Crystal; Symmetry; Method; Result; observed
Ni3O4; #65; DFT-HSE06; "calculated smallest direct gap 2.53 eV; volumetric mass density 5.77 g/cc; formation energy with respect to competing phases 66 meV per atom"; -
rhombohedral SnTe; -; DFT-HSE06; calculated smallest direct gap 0.34 eV; SnTe (rock-salt, Fm-3m): band gap 0.3 eV (0 K, direct)
K2Si4O9; #113; DFT-HSE06; calculated smallest direct gap 5.91 eV; -
MgZnSn2As4; I-4; DFT-HSE06; "calculated smallest direct gap 0.98 eV; calculated band gap with SOC 0.87 eV"; -
Al3TaN4; #194; DFT-r2SCAN; calculated smallest direct gap 2.34 eV; -
Lu3NbO7; #20; DFT-HSE06; calculated smallest direct gap 4.47 eV; Lu3NbO7 (alloy, Fm-3m): band gap 3.8 eV (absorption edge in optical transmission)
Hf6O11S; #14; DFT-HSE06; calculated smallest direct gap 3.28 eV; -
Na3Y4AgSe6S2; #156; DFT-HSE06; "calculated smallest direct gap 2.68 eV; calculated band gap with SOC 1.71 eV"; -
Cs4TeO5; #79; DFT-HSE06; "calculated smallest direct gap 3.48 eV; calculated band gap with SOC 3.48 eV"; -
Zr4SnTa2O14; #15; DFT-HSE06; calculated smallest direct gap 3.32 eV; -
ZnInI3; #51; r2SCAN+rVV10; calculated smallest direct gap 2.14 eV; -
ordered Ba0.5Sr0.5PtO3; #11; DFT-HSE06; calculated smallest direct gap 3.74 eV; -